Computed values

I4InNa2Tl [No. 10] by r²SCAN+rVV10 => cell volume per atom 37.1 Å^3/atom
Nb2ScZn [No. 123] by r²SCAN => cell volume per atom 17.9 Å^3/atom
BrHIK [No. 186] by r²SCAN+D3(BJ) => cell volume per atom 39.7 Å^3/atom
NiPdTi5V [No. 25] by r²SCAN+SOC => cell volume per atom 15.0 Å^3/atom
chalcopyrite AgAlS2 [I-42d], at 1 GPa by r²SCAN+D3(BJ) => cell volume per atom 20.6 Å^3/atom; vs measured: AgAlS2 (I-42d) at ambient pressure: volume = 20.80 Å³/atom (diffraction)
Mg2Cd2HgSeTe4 [Cm] by r²SCAN => cell volume per atom 33.3 Å^3/atom
half-Heusler MgPtSb, -0.5% (110) biaxial strain by PET-OMat-S (machine-learned potential) => cell volume per atom 21.3 Å^3/atom
Cs3S2Se2Ta [No. 42] by PET-OMAD-S (machine-learned potential) => cell volume per atom 37.4 Å^3/atom
NaH3N3C3O3Cl [No. 160] by PET-OMat-S (machine-learned potential) => cell volume per atom 14.5 Å^3/atom
ordered Al0.75Ga0.25Se2 [No. 1] by PET-OMat-S+D3(BJ) (machine-learned potential) => cell volume per atom 24.9 Å^3/atom
CdPbSTe [No. 25] by r²SCAN => cell volume per atom 30.3 Å^3/atom
AsBiPSbSc4 [No. 10] by GGA-PBEsol => cell volume per atom 21.9 Å^3/atom